Simulation summary

* rhombohedral Be2Se3TeZn2 [R3m]: DFT-HSE06 calculated smallest valence-to-conduction band gap at the same k-point 1.899 eV
* tetragonal AsSiTe2Zr2 [P-4m2]: DFT (LDA) near-Fermi-level density of states (DOS, window half-width ≈ 0.2 eV) 0.272 states/eV per atom
* tetragonal Zr2TiNi intermetallic [P4mm]: RPA@r²SCAN (remark: doubtful: it includes the strain energy of another functional's geometry) enthalpy of formation -0.15 eV atom⁻¹
* orthorhombic Pb2SeSnTe2 [Imm2]: optB88-vdW (remark: doubtful: it includes the strain energy of another functional's geometry) enthalpy of formation -0.44 eV atom⁻¹
* trigonal CaCl6CsSb [P312]: PET-OMat-S (machine-learned potential) lowest zone-center optical phonon frequency (negative if imaginary) 31.06 cm^-1
* cubic Ca4Cu intermetallic [Pm-3m]: r²SCAN-L enthalpy of formation 0.00 eV atom⁻¹
* tetragonal YbLuCo4 intermetallic [I-4m2]: DFT-PBEsol (remark: doubtful) crystal density 11.40 g/cm^3, mean NN distance 2.607 angstrom, mean interatomic distance between ytterbium and its 16 nearest neighbouring atoms 2.926 angstrom, mean interatomic distance between lutetium and its 16 nearest neighbouring atoms 2.926 angstrom
* MgIn2SiO6 [R3]: MACE-MPA-0+D3(BJ) (machine-learned potential) (remark: without LO-TO splitting) highest phonon wavenumber at q = 0 (without LO–TO splitting) 699 cm^-1
* tetragonal Ni3Sn intermetallic [I4/mmm], (110) plane strained biaxially by -1%: WC near-Fermi-level density of states (DOS, window half-width ≈ 0.2 eV) 0.635 states/eV per atom, average band velocity magnitude at EF 4.038 10⁵ m/s
* trigonal GeSi [P3m1]: DFT-HSE06 average volume per atom 21.4 Å³/atom
* triclinic KScSeTe [P1]: DFT-PBEsol (remark: doubtful) electron effective mass 0.64 m_e
* Cs2HfBrI5 [I4mm]: DFT-r2SCAN (remark: without LO-TO splitting) highest phonon wavenumber at q = 0 (without LO–TO splitting) 190 cm^-1
* CeCuSi [P63/mmc]: PBEsol+U near-Fermi-level density of states (DOS, window half-width ≈ 0.2 eV) 2.151 states/eV per atom, spin polarization near the Fermi level 57.59 %, largest atomic spin magnetic moment 0.584 μB [measured: ordered moment 1.25 μB (polycrystal, for Ce, 2.5 K, neutron powder diffraction)]
* gamma-CuTi, under biaxial strain of +3% in the (110) plane, other dimensions fixed: DFT-r2SCAN (remark: without LO-TO splitting) highest phonon wavenumber at q = 0 (without LO–TO splitting) 286 cm^-1
* tetragonal Mg2CoAg intermetallic [P4/mmm]: PBEsol+SOC calculated band gap 0.00 eV
* chalcopyrite Sb2SiZn: HISS average volume per atom 27.1 Å³/atom
* tetragonal Al6MoWCo4 intermetallic [I4/mmm]: MS2 calculated band gap 0.00 eV
* hexagonal HfAgSn intermetallic [P63mc]: WC near-Fermi-level density of states (DOS, window half-width ≈ 0.2 eV) 0.336 states/eV per atom
* cubic Mg3Ca intermetallic [Pm-3m]: WC average volume per atom 26.5 Å³/atom
* Zr4TiNbN6 [P3m1]: SevenNet-0 (machine-learned potential) Hill-averaged shear modulus GH 91.29 GPa, modulus of elasticity (Hill average) 245.4 GPa, C11 379.8 GPa, C12 196.0 GPa, C13 219.1 GPa, C33 336.3 GPa
* monoclinic Rb3LaF6 (rubidium lanthanum fluoride) [C2/m]: DFT-PBEsol elastic-constant Debye temperature TD 189.4 K
* monoclinic MgCdTe2 (magnesium cadmium telluride) [Pm]: DFT-r2SCAN average volume per atom 35.2 Å³/atom
* Zr4PdAu [P4/mmm]: DFT-HSE06 near-Fermi-level density of states (DOS, window half-width ≈ 0.2 eV) 0.447 states/eV per atom, Hill-averaged shear modulus GH 54.27 GPa, modulus of elasticity (Hill average) 142.7 GPa, C11 216.7 GPa, C12 66.42 GPa, C13 109.6 GPa
* In3AlAs2Bi2 [P3m1]: HSE12+SOC calculated band gap 0.00 eV
* NbRh2 [Cmcm]: DFT-HSE06 near-Fermi-level density of states (DOS, window half-width ≈ 0.2 eV) 0.485 states/eV per atom
* MgCdZnTe3 [R3m]: HISS calculated band gap 2.29 eV
* tetragonal Zn2SnTe4 (zinc tin telluride) [P-42m]: r²SCAN+D3(BJ)-ATM enthalpy of formation -0.36 eV atom⁻¹
* CuPtSn8 [C222]: N12 enthalpy of formation -0.24 eV atom⁻¹
* V2WMo [Fm-3m], at 3 GPa: DFT-r2SCAN (remark: without LO-TO splitting) highest phonon wavenumber at q = 0 (without LO–TO splitting) 299 cm^-1
* GaIn4P2As3 [I-4m2]: AM05 enthalpy of formation -0.22 eV atom⁻¹
* Rb2SeCl4I2 [I4/m]: MACE-MPA-0 (machine-learned potential) lowest zone-center optical phonon frequency (negative if imaginary) 26.65 cm^-1
* ScTe [P63/mmc], -0.8% biaxial strain in the (0001) plane: DFT-PBEsol lowest zone-center optical phonon frequency (negative if imaginary) 77.04 cm^-1